1. ordered TiSe0.5S0.5 (space group Imm2, #44), ε_biax = +1.5% in the (100) plane, all other strains zero: GFN1-xTB (tight binding) density of states within about 0.2 eV of the Fermi level 2.957 states/eV per atom, mean Fermi velocity 0.503 10⁵ m/s, energy relative to the unstrained cell 6.797 meV/atom, mean in-plane stress, positive in tension 3.046 GPa
2. C54 TiSi2 (space group Fddd), +2.4% biaxial strain in the (001) plane: DFT (PBE) density of states within about 0.2 eV of the Fermi level 0.371 states/eV per atom, energy relative to the unstrained cell 14.70 meV/atom, mean in-plane stress, positive in tension 6.517 GPa
3. LiMo3Te6 (space group P-3m1): DFT-LDA density of states within about 0.2 eV of the Fermi level 0.548 states/eV per atom
4. LaAlRu (space group Imma), +2.25% biaxial strain in the (001) plane, other dimensions held: DFT (PBE) density of states within about 0.2 eV of the Fermi level 0.670 states/eV per atom, energy relative to the unstrained cell 11.38 meV/atom, mean in-plane stress, positive in tension 3.973 GPa
5. MnCoSe (space group F-43m, #216): DFT (PBE) density of states within about 0.2 eV of the Fermi level 0.610 states/eV per atom, mean Fermi velocity 2.711 10⁵ m/s, spin polarisation near the Fermi level 96.95 %, largest spin moment on one atom 3.384 μB
6. PtZnSeTe (space group P4/mmm, #123), [110] axis strained uniaxially by +2.4%: r2SCAN meta-GGA density of states within about 0.2 eV of the Fermi level 0.289 states/eV per atom, mean Fermi velocity 10.90 10⁵ m/s, energy relative to the unstrained cell 5.996 meV/atom, uniaxial stress, positive in tension 3.818 GPa
7. ordered Pd2Ge0.5Si0.5 (space group C2/m, #12): optB86b-vdW density of states within about 0.2 eV of the Fermi level 0.481 states/eV per atom
8. PtNiAl3 (space group P3m1, #156), under 4 GPa: r2SCAN meta-GGA density of states within about 0.2 eV of the Fermi level 0.189 states/eV per atom
9. Y3InO (space group Pm-3m, #221): DFT (PBEsol) density of states within about 0.2 eV of the Fermi level 0.550 states/eV per atom, shear modulus (Hill average) 52.98 GPa, Young's modulus (Hill average) 132.8 GPa, elastic constant C11 160.9 GPa, elastic constant C12 54.17 GPa, elastic constant C44 52.72 GPa
10. Ti2NbN3 (space group P-3m1), -1% biaxial strain in the (0001) plane: DFT (PBE) density of states within about 0.2 eV of the Fermi level 0.453 states/eV per atom, mean in-plane stress, positive in tension -4.803 GPa
11. CuZnPb2O6 (space group R3, #146): DFT (PBE) density of states within about 0.2 eV of the Fermi level 0.603 states/eV per atom
12. Ge2Si3C3Sn2 (space group R3m, #160): r²SCAN+rVV10 (remark: doubtful) density of states within about 0.2 eV of the Fermi level 0.137 states/eV per atom
13. WTiSi2 (space group Pmc21, #26): r2SCAN meta-GGA density of states within about 0.2 eV of the Fermi level 0.647 states/eV per atom
14. Y2PdInGe4 (space group P4/mmm, #123), same cell size and shape as Y2PdInSn4: PBE+SOC density of states within about 0.2 eV of the Fermi level 0.556 states/eV per atom
15. tantalum heminitride (space group P-31m, #162): DFT (PBEsol) density of states within about 0.2 eV of the Fermi level 0.334 states/eV per atom
16. Ba2HfTe4 (space group I4/mmm), +2.4% biaxial strain in the (001) plane: DFT (PBE) (remark: doubtful) density of states within about 0.2 eV of the Fermi level 0.100 states/eV per atom
17. orthorhombic iron tetraboride, under 2.5 GPa: DFT (PBEsol) density of states within about 0.2 eV of the Fermi level 0.328 states/eV per atom
18. CoAg3Cu2 (space group P4mm), at 4.5 GPa: DFT-LDA density of states within about 0.2 eV of the Fermi level 0.803 states/eV per atom, spin polarisation near the Fermi level -62.02 %, largest spin moment on one atom 1.516 μB
19. SnZrS2Te2 (space group P-6m2, #187): r²SCAN+rVV10 density of states within about 0.2 eV of the Fermi level 0.223 states/eV per atom
20. TiTaO4 (space group P-4m2), at 12 GPa: r2SCAN meta-GGA density of states within about 0.2 eV of the Fermi level 0.447 states/eV per atom, spin polarisation near the Fermi level 80.09 %, largest spin moment on one atom 0.607 μB
21. Cd4Sb2O (space group I4/mmm, #139): DFT (PBEsol) density of states within about 0.2 eV of the Fermi level 0.265 states/eV per atom
22. SrRuO3 (space group I4/mcm), -2.4% biaxial strain in the (001) plane, other dimensions held: PW91 density of states within about 0.2 eV of the Fermi level 0.483 states/eV per atom, spin polarisation near the Fermi level -19.62 %, largest spin moment on one atom 1.103 μB; vs lab value: unstrained SrRuO3 (Pnma): ordered moment 1.4 μB (for Ru, neutron powder diffraction)
23. zinc silicon nitride (space group P-6m2, #187): DFT-LDA density of states within about 0.2 eV of the Fermi level 0.264 states/eV per atom, mean Fermi velocity 5.326 10⁵ m/s
24. TaSi2C3 (space group P3m1, #156): rev-vdW-DF2 density of states within about 0.2 eV of the Fermi level 0.330 states/eV per atom